Computed values

At the LDA level, ordered W0.5Mo0.5S2 (No. 187) shows an elastic constant C33 of 55.03 GPa, an elastic constant C44 of 21.12 GPa and a Poisson's ratio (Hill average) of 0.198.
According to PBEsol, AgAuY2O4 (P-6m2) has an elastic constant C33 of 277.7 GPa and an elastic constant C44 of 9.35 GPa.
According to r2SCAN, rutile SnO2 has an elastic constant C33 of 451.9 GPa, an elastic constant C44 of 101.0 GPa and a Poisson's ratio (Hill average) of 0.299. As measured, it has a C33 of 449.6 GPa (single crystal), a C44 of 103.1 GPa (cassiterite (rutile structure), 298 K) and a Poisson's ratio of 0.29 (298 K).
According to r2SCAN, hexagonal CdTe (Cmc2₁ starting structure) has an elastic constant C33 of 69.96 GPa, an elastic constant C44 of 11.36 GPa, an energy relative to the wurtzite structure of 0.00 meV/atom, a Poisson's ratio (Hill average) of 0.348, a longitudinal speed of sound in a polycrystal of 3.223 km/s and a transverse speed of sound in a polycrystal of 1.554 km/s. Experiment gives CdTe (zincblende, F-43m) a Poisson's ratio of 0.41, a longitudinal speed of sound of 3.4 km/s (300 K) and a transverse speed of sound of 1.7 km/s (300 K).
At the PBEsol level, Cd3S2Se (P3m1) (at 3 GPa) shows an elastic constant C33 of 102.4 GPa, an elastic constant C44 of 12.59 GPa, a Poisson's ratio (Hill average) of 0.403, a longitudinal speed of sound in a polycrystal of 4.124 km/s, a transverse speed of sound in a polycrystal of 1.660 km/s and an elastic Debye temperature of 192.0 K.
At the PBEsol level, Ge3Si (P-4m2) shows an elastic constant C33 of 125.8 GPa, an elastic constant C44 of 65.23 GPa, a Poisson's ratio (Hill average) of 0.210, a Vickers hardness (empirical estimate) of 8.057 GPa, a longitudinal speed of sound in a polycrystal of 5.596 km/s and a transverse speed of sound in a polycrystal of 3.389 km/s.
According to PBEsol, ordered In0.4Ga0.6N (No. 160) has an elastic constant C33 of 336.7 GPa and an elastic constant C44 of 59.49 GPa.
According to PBE+D3(BJ), Al3NAs2 (I-4m2) has an elastic constant C33 of 109.3 GPa, an elastic constant C44 of 56.22 GPa, a Poisson's ratio (Hill average) of 0.278, a Vickers hardness (empirical estimate) of 7.310 GPa, a longitudinal speed of sound in a polycrystal of 6.411 km/s and a transverse speed of sound in a polycrystal of 3.557 km/s.
At the r2SCAN level, HfSF2 (P4/mmm) shows an elastic constant C33 of 349.7 GPa, an elastic constant C44 of 26.36 GPa, a Poisson's ratio (Hill average) of 0.297, a longitudinal speed of sound in a polycrystal of 5.804 km/s, a transverse speed of sound in a polycrystal of 3.121 km/s and an elastic Debye temperature of 378.1 K.
At the PBEsol level, hexagonal WC (P-6m2) shows an elastic constant C33 of 991.3 GPa, an elastic constant C44 of 320.3 GPa, a Poisson's ratio (Hill average) of 0.210, a longitudinal speed of sound in a polycrystal of 7.165 km/s, a transverse speed of sound in a polycrystal of 4.339 km/s and an elastic Debye temperature of 655.6 K. Measurements on it find a C33 of 972 GPa (single crystal), a C44 of 328 GPa (single crystal), a Poisson's ratio of 0.22 (298 K), a longitudinal speed of sound of 7060 m/s (ceramic, hot-pressed armor-grade), a transverse speed of sound of 4.3 km/s (ceramic, hot-pressed, 2.8 wt% W2C, about 1% porosity) and a Debye temperature of 493 K (hexagonal, calorimetric, computed per mole of metal atoms, not per mole of all atoms, low-temperature specific heat).
According to vdW-DF-C09, intermetallic AgCuIn4 (No. 97) has an elastic constant C33 of 122.3 GPa, an elastic constant C44 of 18.49 GPa, a Poisson's ratio (Hill average) of 0.338, a longitudinal speed of sound in a polycrystal of 3.506 km/s, a transverse speed of sound in a polycrystal of 1.735 km/s and an elastic Debye temperature of 210.8 K.
At the LDA level, ordered W0.5Mo0.5Te2 (No. 187) shows an elastic constant C33 of 54.69 GPa, an elastic constant C44 of 27.85 GPa and a Poisson's ratio (Hill average) of 0.172.
According to PBE, wurtzite AlN (P63mc) (on the lattice of GaN) has an elastic constant C33 of 284.9 GPa, an elastic constant C44 of 101.8 GPa, a Poisson's ratio (Hill average) of 0.155, a longitudinal speed of sound in a polycrystal of 9.812 km/s, a transverse speed of sound in a polycrystal of 6.270 km/s and an elastic Debye temperature of 901.9 K. When unstrained AlN (P63mc) is measured, the Poisson's ratio is 0.25 (ceramic, 298 K) and the longitudinal speed of sound is 10.72 km/s (ceramic, hot pressed, 1% porosity). When unstrained AlN (hexagonal, P63mc) is measured, the C33 is 395 GPa (single crystal, 298 K) and the C44 is 118 GPa (single crystal, 298 K). When unstrained AlN (wurtzite, P63mc) is measured, the transverse speed of sound is 6333 m/s and the Debye temperature is 1150 K.
At the PBE level, NaCuF2 (sodium copper fluoride) (No. 123) shows an elastic constant C33 of 97.13 GPa and an elastic constant C44 of 20.22 GPa.
At the LDA level, SnWSe4 (tin tungsten selenide) (No. 187) shows an elastic constant C33 of 51.22 GPa and an elastic constant C44 of 9.76 GPa.
According to PBE, Ba2AlNbO6 (barium aluminum niobium oxide) (No. 123) has an elastic constant C33 of 207.6 GPa and an elastic constant C44 of 115.8 GPa.